Calculated properties

vdW-DF-cx run on boron nitride (BN) (No. 160) finished: volume = 5.9 Å³ per atom [experiment: BN (F-43m): volume 5.91 Å³/atom (diffraction)]
r²SCAN+U run on NiTeO₄ (No. 30) finished: volume = 10.8 Å³ per atom
r²SCAN+U run on tetragonal PbVO₃ finished: density = 7.42 g/cm³, energy above competing phases = 14 meV/atom
r²SCAN run on TaFe₃ (No. 225) finished: energy of formation = -0.01 eV per atom
r²SCAN run on Cs2AgAuO2 (Fmmm) finished: energy of formation = -0.92 eV per atom
HSE run on yttrium(III) sulfide (Y₂S₃) (No. 70) finished: theoretical least direct gap = 2.80 eV [experiment: Y2S3 (monoclinic, P21/m): band gap 2.58 eV]
r²SCAN run on Y₂Pt₃Zn (No. 166) finished: volume = 18.4 Å³ per atom
r²SCAN run on LiVN₂ (No. 122) finished: density = 3.17 g/cm³, energy above competing phases = 20 meV/atom, cohesive energy = 4.95 eV/atom
GGA-PBE run on BaSnS₂ (No. 14) finished: volume = 30.4 Å³ per atom [experiment: volume 28.57 Å³/atom (diffraction)]
r²SCAN+U run on NiMoO(PO₄) (No. 15) finished: density = 4.75 g/cm³, energy above competing phases = 10 meV/atom
r²SCAN+U run on murdochite-type Ni6MnO8 (Fm-3m) finished: largest atomic moment = 2.66 μB, lead of parallel spins over the best other order = -93 meV per magnetic atom
r²SCAN+rVV10 run on KCuS (No. 62) finished: density = 2.61 g/cm³, energy above competing phases = 24 meV/atom, cohesive energy = 3.54 eV/atom
GGA-PBE run on NaMnF4 (P21/c) finished: volume = 13.6 Å³ per atom [experiment: volume 12.78 Å³/atom (diffraction)]
PET-OMat, by classical dynamics at 300 K run on BaOs2O6 (P-31m), temperature: 1600 finished: linear thermal expansion at 300 K in dynamics under a universal potential = 5.5 10⁻⁶/K
r²SCAN run on Na₃TcCl₆ (No. 148) finished: volume = 24.4 Å³ per atom
HSE run on KLuHgF₆ (No. 174) finished: theoretical least direct gap = 5.48 eV
r²SCAN+rVV10 run on Cs2AcTe2 (R-3m) finished: density = 4.40 g/cm³, energy above competing phases = 49 meV/atom, cohesive energy = 3.49 eV/atom, states at Fermi level = 0.52 per eV per atom
HSEsol run on Rb₂AlS₂I (No. 40) finished: net moment = 0.00 μB per atom
r²SCAN+rVV10 run on Rb₂CrI₄ (No. 14) finished: volume = 41.9 Å³ per atom
rev-vdW-DF2 run on Sn₃Ge₂As₂Te₅ (No. 156) finished: theoretical band gap = 0.00 eV
HSE run on Se₂S (No. 5) finished: theoretical band gap = 2.05 eV
r²SCAN+rVV10 run on Cu2TiI2Cl3 (Cmcm) finished: volume = 25.5 Å³ per atom
r²SCAN+rVV10 run on PbBiTh4N4 (Cmme) finished: energy of formation = -1.67 eV per atom
HSE run on Ag₂SnTe₃ (No. 9) finished: theoretical least direct gap = 0.40 eV
a learned potential, on a structure that the potential relaxed and DFT didn't run on Li₂Ag₂NiSb₂O₈ (No. 10) finished: volume by a learned potential, on a structure that it relaxed and DFT didn't = 13.63 Å³ per atom, formation energy by a learned potential, on a structure that it relaxed and DFT didn't = -1.439 eV per atom, energy above rivals by a learned potential, on a structure that it relaxed and DFT didn't = 65 meV per atom
r²SCAN run on Hf₂NiZn (No. 225) finished: largest atomic moment = 0.70 μB, magnetisation = 0.30 T, size of the spin polarisation at Fermi level = 8 %, lead of parallel spins over the best other order = 57 meV per magnetic atom
r²SCAN run on Ta₄VN₅ (No. 194) finished: net moment = 0.00 μB per atom
r²SCAN+D3 run on NOCl₂ (No. 4) finished: density = 1.91 g/cm³
r²SCAN run on YMnSi (P4/nmm) finished: largest atomic moment = 3.59 μB, magnetisation = 0.00 T, size of the spin polarisation at Fermi level = 0.0 %, lead of parallel spins over the best other order = -164 meV per magnetic atom
the free ion's multiplets run on EuZnIO₆ (No. 149) finished: free f ion's effective moment at 300 K = 3.1 μB
r²SCAN+rVV10 run on cubic sodium antimonide finished: energy of formation = -0.55 eV per atom [experiment: Na3Sb (hexagonal, P63/mmc): formation enthalpy -227 kJ/mol (298 K)]
r²SCAN run on titanium monohydride (TiH) (No. 72) finished: energy of formation = -0.39 eV per atom